[r2SCAN+D3(BJ)] Ga₄P₂AsSb(11-20) surface (R3m), film 10.2 angstroms in thickness: ionization energy = 5.06 eV
[PBE] SnSi₂Ge₃(11-20) surface (P3m1), H-passivated thin film, t = 4.1 Å: ionization energy = 5.02 eV
[r2SCAN+rVV10] Sn₅ZnO₆ (Pmm2), two-dimensional structure, 2L (remark: doubtful): ionization energy = 4.26 eV
[LDA] ordered Ga₀.₅Al₀.₅P(1 0 0) surface (Pmn2₁), film 3.8 angstroms in thickness: ionization energy = 6.08 eV
[PBE+D3(BJ)] trigonal Te(0001) surface, film 6.0 angstroms in thickness: ionization energy = 5.62 eV; vs lab value: Te (P3121): ionisation energy = 4.9 eV (photoemission threshold)
[PBEsol] MgZn₂Te₃, (100)-oriented slab, thickness ≈ 11 Å, indexed as {110} in the underlying cubic cell: ionization energy = 5.37 eV
[PBEsol] chalcopyrite ZnGeP₂(1 1 0) surface, film 5.8 angstroms in thickness: ionization energy = 5.43 eV
[PBEsol] TaNbO₅(0 1 0) surface (P2₁/m), film 9.6 angstroms in thickness: ionization energy = 6.19 eV
[PBE+D3(BJ)] 3R-MoS₂ (R3m), two-dimensional structure, 3L (remark: doubtful): ionization energy = 5.32 eV; vs lab value: MoS2 (2H monolayer, P63/mmc): ionisation energy = 6.02 eV (monolayer, UPS)
[r2SCAN] Ge₂Sb₄SeTe₇ (Cm), two-dimensional structure, 2L (remark: doubtful): ionization energy = 4.22 eV
[PBE+D3(BJ)] Sb₂SSeTe (R3m), two-dimensional structure, 2L (remark: doubtful): ionization energy = 4.97 eV
[PBE] ordered CdSe₀.₅Te₀.₅(11-20) surface (R3m), film 4.5 angstroms in thickness: ionization energy = 5.48 eV
[PBE] SnGeSSe(1 1 0) surface (Pmc2₁), film 11.7 angstroms in thickness: ionization energy = 4.75 eV
[PBE0@PBE] Na3PSe4 (P-421c), (001) surface, 11.2 Å film: ionization energy = 6.49 eV
[PBE] alpha-LiAlO2 (R-3m), (11-20) surface, 8.5 Å film: ionization energy = 5.87 eV
[PBE] BiAuO₃(0 1 0) surface (Ama2), film 19.8 angstroms in thickness: ionization energy = 5.36 eV
[r2SCAN] Ga₂BSbAs₂(11-20) surface (P3m1), film 9.7 angstroms in thickness: ionization energy = 5.00 eV
[PBE] BaClBr(1 0 0) surface (P4/nmm), film 9.9 angstroms in thickness: ionization energy = 6.75 eV
[HSE06] vacancy-ordered double perovskite Cs₂TeCl₆(1 1 1) surface, film 18.7 angstroms in thickness: ionization energy = 6.74 eV
[PBE+D3(BJ)] Janus PtSSe (P3m1), two-dimensional structure, 2L (remark: doubtful): ionization energy = 5.70 eV
[PBEsol] Y3AlO6 (Cm), (010) surface, 5.2 Å film: ionization energy = 4.73 eV
[PBE+D4] SrAl₂Si₂(11-20) surface (P-3m1), film 8.4 angstroms in thickness: ionization energy = 3.64 eV
[LDA] WMoS2Se2 (Pm), sheet, 1 layer: ionization energy = 5.74 eV
[PBEsol] ZnZrO₃(11-20) surface (R3c), film 7.9 angstroms in thickness: ionization energy = 6.50 eV